First-principles data

According to PBEsol, ZrTiCrN3 (zirconium titanium chromium nitride) (P3m1, #156) (on the lattice of ZrTiMoN3) has a mean NN distance of 2.145 Å and a mean bond length between the Cr site and its 6 nearest neighbours of 2.105 Å.

At the PBE level, intermetallic Ti3MoRuCo (P4mm, #99) (-1% biaxial strain in the (001) plane) shows a strain component in the direction normal to (001) of 0.716 %.

According to PBE, a two-dimensional (2D) nanosheet of SnMgO2 (tin magnesium oxide) (+1% biaxial strain in its plane) has a calculated minimum direct energy gap of 2.300 eV.

According to PET-MAD-S 1.6 (machine-learned potential), IrCuAl6 (P-6m2) has a cell volume per atom of 15.3 Å3/atom.

At the PBEsol level, gamma-CuI (F-43m, #216) (-2.25% biaxial strain in the (111) plane, other dimensions held) shows a directional harmonic mean hole mass ⟨1/mh*⟩⁻¹ of 0.381 m₀, an elastic strain energy of 10.50 meV/atom and an average in-plane normal stress (+ tensile, − compressive) of -2.868 GPa. As measured, unstrained CuI (F-43m) has a hole mass of 1.4 m_e (from emission band temperature shift, exciton-electron collision emission).

At the PBEsol level, In2GaAl2N5 (indium gallium aluminum nitride) (R3m, #160) (-2.4% biaxial strain in the (0001) plane) shows an elastic strain energy of 16.90 meV/atom and an average in-plane normal stress (+ tensile, − compressive) of -9.120 GPa.

According to PBEsol, CdCu2O3 (P3m1) has a lattice parameter a of 3.269 Å, a length of lattice vector c of 16.29 Å, a density ρ of 6.334 g/cm³, a mean NN distance of 1.987 Å, a smallest first-neighbour distance of oxygen of 1.908 Å and a maximum first-shell bond length around oxygen of 2.191 Å.

According to PBE, CoFe (R-3m) has a net magnetization of 2.04 μB per atom. When CoFe (CuZn type, Pm-3m) is measured, the saturation moment per atom is 2.35 μB (0 K, ordered state).

At the PBEsol level, SnSi4Ge5 (I-4, #82) (-1.6% uniaxial strain along [001]) shows an elastic strain energy of 1.769 meV/atom and a uniaxial stress (tension positive) of -1.515 GPa.

According to rVV10, Ge4SOSeTe (Pm, #6) has a lattice parameter a of 4.870 Å, a lattice constant b of 3.767 Å, a length of lattice vector c of 10.51 Å, a density ρ of 4.713 g/cm³, a mean NN distance of 2.374 Å and a conventional unit-cell parameter β of 94.95 degrees.

At the revPBE level, B82 InNi2 (remark: doubtful) shows a density of states N(E) averaged over approximately EF ± 0.2 eV of 0.677 states/eV per atom.

According to PBEsol+U, Cr2S3 (R-3) has a net magnetization of 0.00 μB per atom.

At the PET-MAD-S 1.6 (machine-learned potential) level, α-quartz SiO2 (P3121, #152) shows a cell volume per atom of 12.6 Å3/atom. When it is measured, the volume is 12.58 Å³/atom (diffraction).

At the vdW-DF level, Sr2ScTaO6 (strontium scandium tantalum oxide) (Amm2, #38) (+5.4% shear strain between [001] and [100]) (remark: doubtful) shows a directional harmonic mean hole mass ⟨1/mh*⟩⁻¹ of 1.488 m₀.

At the GFN1-xTB (tight binding) level, rocksalt VC (Fm-3m, #225) shows a vL (polycrystal) of 7.859 km s⁻¹, a vt (polycrystal) of 4.398 km s⁻¹ and a Debye temperature from elastic constants of 707.0 K.

According to PBEsol+SOC, intermetallic TaIrCo2 (P4/mmm, #123) (at 10 GPa) has a density of states N(E) averaged over approximately EF ± 0.2 eV of 0.769 states/eV per atom and a Fermi velocity averaged over the Fermi surface of 3.181 10⁵ m/s.